Within SevenNet-0 (machine-learned potential), ordered GeS0.5Te0.5 [Cm] (biaxial ε_∥ = -1%, (001) plane) is found to have an atomic volume of 26 Å3/atom.

Within r2SCAN, SnSi5C6 [P3m1] is found to have a calculated bandgap energy of 1.1 eV.

Within PBE0@PBE, a two-dimensional crystal of MoSe2 is found to have a CBM depth below vacuum of 3.0 eV.

La2CoZrO6 [Fm-3m] was studied in PBE (remark: not the ground state; doubtful: the run may have ended in a false, metastable or unconverged electronic or spin state), where its atomic volume equals 13 Å3/atom.

ordered Mg0.5Zn0.5In2O4 [F-43m] (at a pressure of 3 GPa) was studied in PBE, where its lattice constant a equals 8.972 Å, its density equals 6.227 g cm⁻³, its mean NN distance equals 2.077 Å, its shortest bond length from Zn to its first coordination sphere equals 2.033 Å, its maximum distance from Zn to its first-shell neighbors equals 2.033 Å and its (V − V_0)/V_0 equals -2.108 %.

Cd3Hg3S3TeSe2 [P31m] was studied in HSE06, where its calculated bandgap energy equals 0.6 eV.

Within PBE+D3(BJ), NbRe3S6Se2 [P3m1] is found to have a ΔH_f of -0.5 eV/atom.

SnSSe [Cm] (biaxial ε_∥ = +1.2%, (100) plane) was studied in PBE+D3(BJ), where its atomic volume equals 24 Å3/atom.

TaVSe5 [Pm] was studied in PBE+U (remark: doubtful), where its CBM effective mass equals 2.11 m₀.

Within LDA, Ga2Ir [P4/mmm] (in the Ga2Cu lattice) is found to have a D(E) averaged from about 0.2 eV below to about 0.2 eV above E_F of 0.404 states/eV per atom and a Fermi-surface average of v_F of 7.647 10⁵ m/s.

KLuS2 [R-3m] was studied in r2SCAN, where its CBM effective mass equals 0.53 m₀.

Within EAM (force field), ordered W0.75Mo0.25 [C2/m] (ordered Immm structure) is found to have an atomic volume of 16 Å3/atom.

alpha-PbO [P4/nmm] was studied in LDA, where its ΔH_f equals -1.3 eV/atom. As measured, it has a formation enthalpy of -217.3 kJ/mol (litharge, 298 K).

Zr2NTe [Pmm2] was studied in SevenNet-l3i5 (machine-learned potential), where its shear modulus (VRH average) equals 29.38 GPa, its Hill Young's modulus E_H equals 81.76 GPa, its Poisson's ratio ν_H in the Hill approximation equals 0.392, its speed of sound (longitudinal, polycrystalline) equals 4.785 km s⁻¹, its transverse sound velocity v_t of the polycrystalline aggregate equals 2.021 km s⁻¹ and its Debye temperature (elastic) equals 256.3 K.

BaNi2GeSn [I4mm] was studied in PET-OMat-S (machine-learned potential) (remark: without LO-TO splitting), where its top zone-centre optical mode equals 240 cm-1.

Within PBEsol, Pb6SiO8 [P6_3mc] is found to have a calculated bandgap energy of 2.3 eV.

Fe [Im-3m] (biaxial ε_∥ = -0.8%, (001) plane) was studied in PBEsol, where its net spin moment equals 2.0 μ_B/atom. When unstrained Fe (bcc, Im-3m) is measured, the saturation moment per atom is 2.2 μB (0 K).

Within rSCAN, rock-salt CsCl (remark: doubtful) is found to have a hole eff. mass (directional harmonic avg.) of 2.094 m₀.

AlN [Fm-3m] was studied in PBE, where its Poisson's ratio ν_H in the Hill approximation equals 0.168, its speed of sound (longitudinal, polycrystalline) equals 11.60 km s⁻¹, its transverse sound velocity v_t of the polycrystalline aggregate equals 7.327 km s⁻¹ and its Debye temperature (elastic) equals 1177 K. In experiments on AlN (P63mc), the Poisson's ratio is 0.237 (isotropic average of measured elastic constants) and the longitudinal speed of sound is 10.45 km/s (ceramic, sintered, 4-6 um grains, 1-2% voids). In experiments on AlN (wurtzite, P63mc), the transverse speed of sound is 6333 m/s and the Debye temperature is 950 K (0 K, calorimetric).

ZrPdTe2S2 [P2/m] was studied in rev-vdW-DF2, where its D(E) averaged from about 0.2 eV below to about 0.2 eV above E_F equals 0.312 states/eV per atom.

Within PBEsol, YGaTl [P-62m] is found to have a density of 8.790 g cm⁻³, a mean NN distance of 2.847 Å, a lattice constant a of 7.499 Å, a lattice parameter c of 4.224 Å and a mean distance d_avg of the 4 nearest atoms from the Tl site of 2.846 Å.

SrSnTi2O6 [P4mm] was studied in PBEsol, where its density equals 5.464 g cm⁻³, its mean NN distance equals 2.013 Å, its lattice constant a equals 3.873 Å, its lattice parameter c equals 8.064 Å and its mean distance d_avg of the 12 nearest atoms from the Sn site equals 2.799 Å.

CsK2 [P6_3/mmc] was studied in LDA (remark: doubtful), where its atomic volume equals 75 Å3/atom. Experiment gives it a volume of 87.50 Å³/atom (diffraction).

ordered Mg0.5Zn0.5S [Cm] was studied in mBJ, where its calculated smallest valence-to-conduction band gap at the same k-point equals 4.400 eV.